First-principles data

In experiments on PbSO3 (phase not stated), the formation enthalpy is -669.9 kJ/mol, or -1.389 eV/atom (298 K). scotlandite (lead sulphite) was studied in r²SCAN, where its E_form equals -1.41 eV atom⁻¹.
A neutral H interstitial in magnesium zinc oxide MgZnO₂ (P3m1) (36-atom cell, from the pure elements) was studied in MACE-MPA-0 (machine-learned potential), where its ΔE_f equals 1.04 eV.
Within PET-OMat-S (machine-learned potential), Cd₅ZnP₂Bi₂ (Cmmm) is found to have a compression modulus of 31 GPa.
A (110)-oriented film of indium monoantimonide (about 9 Å thick, with P for the outermost Sb) was studied in GGA-PBE, where its CBM depth below vacuum equals 4.41 eV.
Within PET-OMAD-S (machine-learned potential), In substituting for Ge (next to 4 Ge) in SnGe2 (P3m1) (1 in 16) is found to have an energy of substitution of 0.19 eV.
Within r²SCAN+SOC, WMoSi₂C₄ (P3m1) is found to have a D(E) averaged from about 0.4 eV below to about 0.4 eV above E_F of 0.398 states/eV per atom.
Within GGA-PBE, neutral Cu on the Sc site in ScCuOTe (Pmm2) (32-atom cell, from the pure elements) is found to have a ΔE_f of 5.34 eV.
Measurements on the (110) surface of InP (F-43m) find an ionisation energy of 5.85 eV ((110) face, photoemission). The (110) facet of cubic indium monophosphide (F-43m) (4.2 Å film) was studied in r²SCAN, where its valence band maximum below the vacuum level equals 5.63 eV.